Simulation summary

| Crystal | Space group | Method | Result | experimental value |
|---|---|---|---|---|
| La2CoMnO6 | P21/c | PBE+U | a-axis lattice constant 5.544 Å; unit cell dimension b 5.595 Å; cell parameter along the c axis 9.583 Å; β angle of the conventional unit cell 125.1 deg | a = 5.522, b = 5.486 Å (polycrystal, X-ray powder diffraction, on the paper's own axes) |
| ordered In1.5Ga0.5O3 | R3, #146 | LDA | CBM effective mass 0.16 m_e | - |